{"formula": "CuAl2", "sg": "P-3m1, no. 164", "xc": "DFT (PBEsol)", "density of states within about 0.2 eV of the Fermi energy [states/eV per atom]": 0.269, "Fermi velocity averaged over the Fermi surface [10⁵ m/s]": 9.385, "G_Hill [GPa]": 56.24, "E_Hill [GPa]": 143.1, "elastic tensor component C11 [GPa]": 149.0, "elastic tensor component C12 [GPa]": 60.06, "experimental value": "CuAl2 (I4/mcm): shear modulus = 41.4 GPa (4.2 K, ultrasonic pulse-echo), Young's modulus = 110 GPa"}